formula	symmetry	functional	calculated bandgap energy [eV]	experiment
cubic perovskite CsCdBr3	Pm-3m	HSE06	1.92	CsCdBr3 (P63/mmc): optical gap 4.1 eV (experimental value quoted from earlier work)